Crystal, Space group, measured, Method, Average volume per atom [Å³/atom]
Ba2ThO4, No. 55, -, GGA-PBEsol, 18.8
SrYTe2, No. 166, -, GGA-PBE, 32.9
K4MgCl6, No. 167, -, r2SCAN+rVV10, 27.1
Cd4Ge3Se10, No. 5, -, r2SCAN+rVV10, 27.6
K2NiF4-type Ca2SiO4, I4/mmm, Ca2SiO4 (P21/c): volume 12.36 Å³/atom (diffraction), r2SCAN meta-GGA, 10.6
LiCe2Os, No. 225, -, r2SCAN+rVV10, 21.3
Li4Be2CO2, No. 166, -, r2SCAN meta-GGA, 7.2
Ca2P2S6, No. 14, -, r2SCAN+rVV10, 21.7
PbZn2TiO6, No. 146, -, r2SCAN+rVV10, 11.1
Ce2ThO6, No. 164, -, r2SCAN meta-GGA, 13.8
AgBa2O2I, No. 166, -, r2SCAN+rVV10, 28.3
CsCl-type LaAg, Pm-3m, volume 26.58 Å³/atom (diffraction), r2SCAN meta-GGA, 27.8